Calculated properties

Experiment gives unstrained CuO (C2/c) a volume of 10.13 Å³/atom (diffraction). CHGNet 0.3.0 (machine-learned potential) predicts that CuO [P42/mmc, tetragonal] ([001] axis strained uniaxially by -1.2%) has an atomic volume of 11 Å³ per atom.
rev-vdW-DF2 predicts that Sn3S2Se [C2/m, monoclinic] (+2% [001] uniaxial strain, lateral dimensions fixed) has an electron effective mass m* of 0.24 m0.